First-principles data

Cd2InBi (P4/mmm) | r2SCAN+D3(BJ)-ATM | density of states within about 0.4 eV of the Fermi energy 0.435 states/eV per atom
trigonal Na2KAt3 (P-3m1) | r2SCAN | ε(0) 6.9
RuSi (P4/nmm) | PBEsol | basal-plane resistivity due to electron-phonon scattering at 300 K 26.20 micro-ohm cm | phonon-limited resistivity along the c axis at 300 K 61.19 micro-ohm cm | EPC constant λ 0.508 | electronic MFP λ_e (T = 300 K) 4.435 nm
CSi7 (Pm) | LDA | density of states within about 0.2 eV of the Fermi energy 0.084 states/eV per atom
Sr2ZnO2I2 (C2/m) | r2SCAN | E_form -2.26 eV atom⁻¹
tetragonal Sc2TeSe3 (P-4m2) | PBEsol | crystal density 5.881 g/cc | ⟨d_NN⟩ 2.762 Å | unit cell dimension a 4.021 Å | cell parameter along the c axis 7.934 Å | mean bond length between the Sc site and its 9 nearest neighbours 2.947 Å
orthorhombic Y2ScInN4 (Cmmm), under 4 GPa | PBEsol | volume 12.9 A^3/atom
tetragonal Ta4W3 (I4/mmm) | r2SCAN | elastic stiffness c33 357.1 GPa | elastic stiffness c44 58.09 GPa | Poisson's ratio ν_H in the Hill approximation 0.378 | longitudinal wave velocity of the polycrystalline aggregate 4.337 km s⁻¹ | aggregate shear-wave velocity V_S 1.921 km s⁻¹ | Debye temperature from elastic wave velocities 251.1 K
tetragonal LuScTi4Co6 (I4/mmm), under 2.5 GPa | PBEsol (remark: without LO-TO splitting) | top zone-centre optical mode 303 1/cm
monoclinic ZrTiZn10 (C2/m) | PBEsol | density of states within about 0.4 eV of the Fermi energy 0.418 states/eV per atom | G_H 53.63 GPa | E_VRH 137.4 GPa | highest Γ-point phonon frequency of the simulation cell 255.2 1/cm | formation energy referenced to the Cmmm phases of ZrZn5 and TiZn5 6.065 meV atom⁻¹ | Poisson's ratio ν_H in the Hill approximation 0.281
orthorhombic GePb5C2 (Pmm2) | SCAN+rVV10 (remark: doubtful) | density of states within about 0.2 eV of the Fermi energy 0.310 states/eV per atom
β-PbO2 (P42/mnm), +1.5% biaxial strain in the (110) plane, other dimensions held | PET-MAD-S 1.6+D3(BJ) (machine-learned potential) (remark: without LO-TO splitting) | top zone-centre optical mode 617 1/cm; vs measured: unstrained PbO2 (P42/mnm): highest zone-centre phonon 653 cm⁻¹ (Raman)
rhombohedral La6MoO12 (R-3), under 4 GPa | r2SCAN | unit cell dimension a 10.20 Å | cell parameter along the c axis 9.840 Å | crystal density 6.304 g/cc | ⟨d_NN⟩ 2.174 Å | shortest Mo nearest-neighbour distance 1.939 Å | longest Mo–X distance (X = first-shell neighbor) 1.939 Å
rhombohedral BaPdCuGa (R3m), (0001) plane strained biaxially by -1.5% | r2SCAN | unit cell dimension a 4.323 Å | cell parameter along the c axis 16.95 Å | crystal density 6.843 g/cc | ⟨d_NN⟩ 2.694 Å | shortest Pd nearest-neighbour distance 2.527 Å | longest Pd–X distance (X = first-shell neighbor) 2.623 Å
Mo2TiSi3 (Amm2) | PBEsol (remark: without LO-TO splitting) | top zone-centre optical mode 396 1/cm
B2 cobalt monoaluminide, (111) plane strained biaxially by +3% | LDA | lowest optical phonon frequency at Γ (imaginary shown as negative) 300.3 1/cm